orthorhombic CdCu2GeS4
functional: optB86b-vdW
lattice constant a: 7.712 Å
lattice constant b: 6.550 Å
lattice constant c: 6.311 Å
experiment: a = 7.705 Å (powder X-ray diffraction, on the paper's own axes)

rhombohedral TiF3
functional: revTPSS
net moment: 0.2 μB/atom

MoI2 (space group Cmce)
functional: revPBE+D3
computed least direct gap: 1.62 eV

Nb2CoO6 (space group Pbcn)
functional: HSE
net moment: 0.3 μB/atom